Calculated properties

compound & space group & system & theory & remark & result & experiment \\
\hline
Zr2PdAl3 & R-3m & Nb substituting for Zr, 1 in 8 & optPBE-vdW & - & D(E) averaged from about 0.4 eV below to about 0.4 eV above E$_F$ 0.866 states/eV per atom & - \\
TaPd & P4/nmm & - & optB86b-vdW & - & D(E) averaged from about 0.4 eV below to about 0.4 eV above E$_F$ 0.628 states/eV per atom & - \\
tetragonal CrPt$_6$In & P4/mmm & $\mathrm{Nb_{Cr}}$, site fraction 1/4 & DFT (r2SCAN) & - & D(E) averaged from about 0.4 eV below to about 0.4 eV above E$_F$ 0.757 states/eV per atom; spin polarization near the Fermi level 31.24 %; cell spin magnetic moment 9.529 μ_B; largest on-site spin moment 3.199 μ_B & - \\
tetragonal Cs$_4$CaF$_5$ & I4/m & neutral $\mathrm{Ca_{i}}$, simulation box of 30 atoms & DFT (LDA) & - & D(E) averaged from about 0.4 eV below to about 0.4 eV above E$_F$ 0.207 states/eV per atom & - \\
tetragonal Mn$_3$N$_2$ & I4/mmm & - & DFT (r2SCAN) & - & D(E) averaged from about 0.4 eV below to about 0.4 eV above E$_F$ 0.426 states/eV per atom; largest on-site spin moment 3.269 μ_B & ordered moment 3.4 μB (for Mn, 11 K, neutron powder diffraction) \\
orthorhombic Y$_3$Mn$_2$Ge$_7$ & Cmmm & - & vdW-DF3-opt2 & - & D(E) averaged from about 0.4 eV below to about 0.4 eV above E$_F$ 0.581 states/eV per atom & - \\
La4Ni8AgAuSb6 & I-42m & - & DFT (r2SCAN) & - & D(E) averaged from about 0.4 eV below to about 0.4 eV above E$_F$ 0.533 states/eV per atom; mixing energy relative to La$_2$Ni$_4$AuSb$_3$ and La$_2$Ni$_4$AgSb$_3$ in the P$\bar{4}$m2 structure -0.595 meV atom⁻¹ & - \\
δ-Pd$_2$Al$_3$ & - & $\mathrm{W_{Al}}$ (6-fold site), doped with 2.38% tungsten & HISS & - & D(E) averaged from about 0.4 eV below to about 0.4 eV above E$_F$ 0.204 states/eV per atom & - \\
tetragonal Ca$_2$InBiN & P4/mmm & neutral $\mathrm{Ca_{In}}$, simulation box of 30 atoms & DFT (r2SCAN) & - & D(E) averaged from about 0.4 eV below to about 0.4 eV above E$_F$ 0.155 states/eV per atom & - \\
trigonal Ag$_2$Cu$_2$Al & P3m1 & - & hybrid DFT (HSE06) & - & D(E) averaged from about 0.4 eV below to about 0.4 eV above E$_F$ 0.226 states/eV per atom & - \\
YAlSi2 & P-3m1 & neutral Si vacancy (3-fold site), 32-atom cell & MS-B86bl & doubtful & D(E) averaged from about 0.4 eV below to about 0.4 eV above E$_F$ 0.237 states/eV per atom & - \\
Ni4AlGe & Pmc21 & neutral Al-on-Ge antisite, 24-atom cell & DFT (PBEsol) & - & D(E) averaged from about 0.4 eV below to about 0.4 eV above E$_F$ 0.567 states/eV per atom & - \\
trigonal TiV$_2$MoN$_4$ & P3m1 & $\mathrm{W_{Mo}}$, site fraction 1/4 & DFT (PBEsol) & - & D(E) averaged from about 0.4 eV below to about 0.4 eV above E$_F$ 0.400 states/eV per atom & - \\
MgY2Ag & Fm-3m & neutral Ag interstitial, 32-atom cell & DFT (PBEsol) & - & D(E) averaged from about 0.4 eV below to about 0.4 eV above E$_F$ 0.987 states/eV per atom & - \\
tetragonal MgTiPd & P4/nmm & neutral $\mathrm{V_{Ti}}$, simulation box of 54 atoms & MS0 & - & D(E) averaged from about 0.4 eV below to about 0.4 eV above E$_F$ 0.630 states/eV per atom & - \\
tetragonal LaRh$_4$Sn$_6$ & I$\bar{4}$2m & - & hybrid DFT (HSE06) & - & D(E) averaged from about 0.4 eV below to about 0.4 eV above E$_F$ 0.320 states/eV per atom & - \\
monoclinic MnFe$_2$Co$_3$Ni$_6$ & P2/m & neutral $\mathrm{Fe_{Co}}$ (next to 2 Co, 2 Fe, 2 Mn and 6 Ni), simulation box of 24 atoms & hybrid DFT (HSE06) & doubtful: the run may have ended in a false, metastable or unconverged electronic or spin state & D(E) averaged from about 0.4 eV below to about 0.4 eV above E$_F$ 0.274 states/eV per atom; spin polarization near the Fermi level -24.23 %; cell spin magnetic moment 40.5 μ_B & - \\
tetragonal MgV$_2$O$_4$ & I4$_1$/amd & $\mathrm{W_{V}}$, site fraction 1/8 & DFT (r2SCAN) & doubtful: the cells may differ in a second way, such as a distortion that only some of them made, so their differences needn't come from the stated change & D(E) averaged from about 0.4 eV below to about 0.4 eV above E$_F$ 0.320 states/eV per atom & - \\
orthorhombic V$_5$Cr & Cmmm & neutral vanadium-on-Cr antisite defect, simulation box of 24 atoms & mBEEF & - & D(E) averaged from about 0.4 eV below to about 0.4 eV above E$_F$ 1.411 states/eV per atom & - \\
trigonal Zr$_2$Pt$_4$S$_6$AsSe$_5$ & P3m1 & middle pair & HSE06+D3(BJ) & - & D(E) averaged from about 0.4 eV below to about 0.4 eV above E$_F$ 0.162 states/eV per atom & - \\
rhombohedral Zr$_4$C$_3$P & R$\bar{3}$m & - & DFT (PBEsol) & - & D(E) averaged from about 0.4 eV below to about 0.4 eV above E$_F$ 0.185 states/eV per atom & - \\
TaNbNi2Al4 & Cm & Sn substituting for Ta, 1 in 4 & DFT (PBEsol) & - & D(E) averaged from about 0.4 eV below to about 0.4 eV above E$_F$ 0.628 states/eV per atom & - \\
rhombohedral Ta$_2$W$_3$S$_9$Se & R3m & neutral $\mathrm{V_{W}}$ (site 3 of 3), simulation box of 45 atoms & hybrid DFT (HSE06) & - & D(E) averaged from about 0.4 eV below to about 0.4 eV above E$_F$ 0.251 states/eV per atom & - \\
trigonal Ti$_4$CSb$_2$P & P$\bar{3}$m1 & $\mathrm{Ge_{Sb}}$, site fraction 1/8 & DFT (PBEsol) & - & D(E) averaged from about 0.4 eV below to about 0.4 eV above E$_F$ 0.607 states/eV per atom & - \\